Formula  Symmetry  Case  Functional  Remark  Result  experiment
CoB  Pnma  -  PBEsol  -  unit-cell edge length a 5.095 Å; length of lattice vector b 3.054 Å; lattice parameter c 3.891 Å; calculated density 7.651 g/cc; avg. NN distance rNN 1.956 Å; minimum atomic pair distance r_min 1.845 Å  a = 5.25, b = 3.042, c = 3.956 Å (powder X-ray diffraction, on the paper's own axes), density = 7.25 g/cm³ (orthorhombic)
trigonal Ge7C  P-3m1  neutral Ge self-interstitial, 48-atom cell, Ge-rich  PBE  doubtful: it includes the strain energy of another functional's geometry  energy of formation -0.1 eV  -
In4NP2As  R3m  -  PET-OMat-S+D3(BJ) (machine-learned potential)  -  incompressibility 67 GPa  -
orthorhombic Ga3P2As  Imm2  (010) surface, 5.8 Å film  LDA  -  ionisation energy 5.3 eV  -
rhombohedral MgGeTiSnO6  R3  -  PBEsol+U  -  electron band mass 0.68 mₑ  -
WMoTeS3  -  2D form  HSE06  doubtful  ionisation energy 5.3 eV  -
tetragonal Mo3Re  P4/mmm  -  WC  -  electronic DOS in a window of about ±0.4 eV centered on the Fermi energy 0.827 states/eV per atom  -
hexagonal Cr2CO  P-6m2  (11-20) surface, 4.1 Å film  PBE  doubtful  avg. NN distance rNN 1.946 Å; geometric slab thickness excluding atomic radii 2.714 Å; minimum atomic pair distance r_min 1.926 Å  -